When Ga2AlN3 (Imm2) is calculated with r2SCAN meta-GGA, the pressure coefficient of the band gap dE_g/dP is 36.2 meV/GPa, the theoretical hydrostatic deformation potential of the gap (dE_g/dlnV) is -7.29 eV, the theoretical hydrostatic deformation potential of the lowest direct gap (dE/d ln V) is -7.29 eV and the modulus of hydrostatic compression is 201 GPa.
When Li4Be3(PO4)3I (P-43n) is calculated with r2SCAN meta-GGA, the pressure coefficient of the band gap dE_g/dP is 72.3 meV/GPa, the theoretical hydrostatic deformation potential of the gap (dE_g/dlnV) is -5.38 eV, the theoretical hydrostatic deformation potential of the lowest direct gap (dE/d ln V) is -5.38 eV and the modulus of hydrostatic compression is 74.4 GPa.
When BiSb3Te6 (alloy, R-3m) is measured, the bulk modulus is 39 GPa (ultrasonic pulse-echo). When BiSb3Te6 (R-3m) is calculated with r2SCAN+rVV10, the pressure coefficient of the band gap dE_g/dP is -142 meV/GPa, the theoretical hydrostatic deformation potential of the gap (dE_g/dlnV) is 3.97 eV, the theoretical hydrostatic deformation potential of the lowest direct gap (dE/d ln V) is 3.97 eV and the modulus of hydrostatic compression is 27.9 GPa.
Experiment gives CsI (CsCl structure, Pm-3m) a pressure slope of the gap of 180 meV/GPa (from exciton energy shift) and a bulk modulus of 12.8 GPa (298 K, adiabatic). When rock salt cesium iodide is calculated with r2SCAN+rVV10, the pressure coefficient of the band gap dE_g/dP is 206 meV/GPa, the theoretical hydrostatic deformation potential of the gap (dE_g/dlnV) is -2.30 eV, the theoretical hydrostatic deformation potential of the lowest direct gap (dE/d ln V) is -2.30 eV and the modulus of hydrostatic compression is 11.2 GPa.
We ran r2SCAN meta-GGA on TlSbF4 (P2_1/c, #14) and found that its pressure coefficient of the band gap dE_g/dP is 8.4 meV/GPa, its theoretical hydrostatic deformation potential of the gap (dE_g/dlnV) is -0.15 eV, its theoretical hydrostatic deformation potential of the lowest direct gap (dE/d ln V) is 1.22 eV and its modulus of hydrostatic compression is 18.0 GPa.
When C6H4N3Cl (P-1, #2) is calculated with r2SCAN+rVV10, the pressure coefficient of the band gap dE_g/dP is -40.3 meV/GPa, the theoretical hydrostatic deformation potential of the gap (dE_g/dlnV) is 0.59 eV, the theoretical hydrostatic deformation potential of the lowest direct gap (dE/d ln V) is 0.50 eV and the modulus of hydrostatic compression is 14.7 GPa.
When GaLiRb2F6 (R-3m, #166) is calculated with r2SCAN meta-GGA, the pressure coefficient of the band gap dE_g/dP is 109 meV/GPa, the theoretical hydrostatic deformation potential of the gap (dE_g/dlnV) is -5.12 eV, the theoretical hydrostatic deformation potential of the lowest direct gap (dE/d ln V) is -5.12 eV and the modulus of hydrostatic compression is 46.8 GPa.
Experiment gives Sr(N3)2 (Fddd) a bulk modulus of 26 GPa. When strontium azide (Sr(N3)2) (Fddd, #70) is calculated with r2SCAN meta-GGA, the pressure coefficient of the band gap dE_g/dP is 8.9 meV/GPa, the theoretical hydrostatic deformation potential of the gap (dE_g/dlnV) is -0.35 eV, the theoretical hydrostatic deformation potential of the lowest direct gap (dE/d ln V) is -1.39 eV and the modulus of hydrostatic compression is 39.0 GPa.